GaAlN2 (P3m1), -2% biaxial strain in the (0001) plane; HSE06@PBE; computed smallest direct gap 3.943 eV
GaN2Y (R3m, No. 160); GW (G₀W₀@PBE); computed smallest direct gap 2.141 eV
GeS (R3m); DFT (PBEsol); computed smallest direct gap 0.443 eV; vs lab value: GeS (Pnma): smallest direct gap = 1.6 eV (single crystal, room-temperature absorption)
Hf3S4Se2, two-dimensional (2D) nanosheet, isotropic in-plane strain of -0.75%; DFT (PBE); computed smallest direct gap 0.997 eV